Within HSE, LiYbW$_2$O$_8$ (P2/c) is found to have a net moment of 0.08 μB per atom.
Within DD-RSH-CAM with r²SCAN's spin-orbit coupling, Cs2SnP2Se6 (P21/c) (on the r2SCAN+rVV10 structure) is found to have a calculated band gap of 3.26 eV. As measured, it has a band gap of 2.06 eV (monoclinic).
CsSmGeSe4 (P212121) was studied in B3LYP, where its volume equals 34.9 Å³ per atom. Experimentally, it has a volume of 31.04 Å³/atom (298 K, diffraction).
Na2Ga2GeS6 (Fdd2) (on the r2SCAN structure) was studied in an optimally tuned hybrid with spin-orbit coupling, where its calculated band gap equals 4.73 eV. When it is measured, the band gap is 3.1 eV (orthorhombic).